Computed values

| crystal | space group | case | expt. | functional | remark | result |
|---|---|---|---|---|---|---|
| ordered Ba0.2Sr0.8O | Immm | (010) surface plane, 7.8 Å slab | - | GGA-PBEsol | - | surface formation energy 0.5 J m-2 |
| CsRbZrF6 | P-3m1 | - | - | PET-MAD-S 1.6 (machine-learned potential) | - | V/N 18 Å^3/atom |
| NbO2 | C2/m | (100) surface plane, 18.5 Å slab | - | GGA-PBE | - | surface formation energy 1.2 J m-2 |
| In2GaAl3N6 | Cm | neutral Al vacancy (site 1 of 3), 36-atom cell, from the pure elements | - | MACE-MPA-0+D3(BJ) (machine-learned potential) | - | formation enthalpy 9.0 eV |
| H2MnO2 | C2/m | copper substituting for manganese (Cu_Mn), 1 of 6 replaced | - | HSE | - | computed occupied-unoccupied gap 1.396 eV; total magnetic moment per cell 4 μB; maximum local spin moment 4.599 μB |
| VW2Si6 | Immm | (110) surface, 8.8 Å film | - | WC | doubtful: it includes the strain energy of another functional's geometry | surface formation energy 2.5 J m-2 |
| hexagonal Ag2O | P-3m1 | (10-11) surface plane, 12.1 Å slab | - | GGA-PBE | - | surface formation energy 0.5 J m-2 |
| stannite-type Cu2HgGeS4 | - | cadmium substituting for copper (Cd_Cu), 10% Cd substitution | - | r²SCAN | - | unit-cell parameter a 5.584 Å; c-axis lattice parameter 10.49 Å; mean dopant-site bond length (CN = 4) 2.538 Å; atomic volume change ΔΩ/Ω_0 2.771 % |
| HgBa2CuO4 | P4/mmm | lanthanum substituting for barium (La_Ba), 1 of 8 replaced | - | GGA-PBEsol | - | near-Fermi-level density of states (DOS, window half-width ≈ 0.4 eV) 0.160 states/eV per atom |
| MoGeSi | I4mm | (110) surface, 7.0 Å film | - | GGA-PBE | - | surface formation energy 1.9 J m-2 |
| 3C-SiC | - | (110) surface plane, H-terminated 7.8 Å slab | - | RPBE | - | E_vac − E_VBM 5.0 eV |
| ordered AlTe0.5Se0.5 | - | two-dimensional structure | - | LDA | doubtful | electron affinity χ 3.7 eV |
| ordered Cd0.5Mg0.5S | P3m1 | neutral sulfur vacancy (V_S) (next to 3 Cd and 1 Mg), simulation box of 36 atoms | - | HSE06@PBE | - | computed largest gap near E_F 2.858 eV; computed occupied-unoccupied gap 2.858 eV |
| ordered W0.5Mo0.5Se2 | Pmmn | two-dimensional structure, 1 monolayer | bulk W0.5Mo0.5Se2 (alloy, P63/mmc): smallest direct gap 1.6 eV (80 K, reflectance) | HSE | - | computed smallest valence-to-conduction band gap at the same k-point 2.059 eV |
| TiSn2SiO8 | P3m1 | - | - | rigid-ion Morse (force field) | doubtful: the cell and its end members may not have kept one structure | E_mix (ref. TiSi3O8 and TiSn3O8, both P3m1) 6.251 meV atom⁻¹ |
| MoSi | P213 | - | - | GGA-PBE | - | unit-cell parameter a 4.875 Å; density 7.112 g cm⁻³; average distance from each atom to its closest neighbor 2.441 Å; separation of the closest pair of atoms 2.441 Å |
| orthorhombic tridymite (SiO2) | C2221 | - | SiO2 (phase not stated): formation enthalpy -911 kJ/mol (298 K, crystalline) | PBE+D3 | - | formation enthalpy -2.8 eV per atom |
| TaNb2CN2 | P3m1 | Mo substituting for Nb (next to 6 N), 1 in 8 | - | LDA | doubtful: it includes the strain energy of another functional's geometry | substitution energy 0.9 eV |
| Nb2Mo3 | I4/mmm | - | - | r²SCAN | - | near-Fermi-level density of states (DOS, window half-width ≈ 0.2 eV) 0.524 states/eV per atom |
| monoclinic CoGe | C2/m | - | - | GGA-PBE | - | V/N 13 Å^3/atom |
| Sb2STe2 | P3m1 | - | - | HSE | - | computed occupied-unoccupied gap 0.123 eV |
| beta-Sn3N4 | - | (0001) surface plane, 5.2 Å slab | - | GGA-PBEsol | - | average distance from each atom to its closest neighbor 2.010 Å; vertical distance between the film's topmost and bottommost nuclei 4.794 Å; separation of the closest pair of atoms 1.939 Å |
| InGaAlAs3 | Pm | - | - | r²SCAN | - | V/N 25 Å^3/atom |
| Ta3B4 | Immm | fluorine substituting for boron (F_B) (9-fold site), 1 of 20 replaced | - | r²SCAN | - | near-Fermi-level density of states (DOS, window half-width ≈ 0.4 eV) 0.251 states/eV per atom |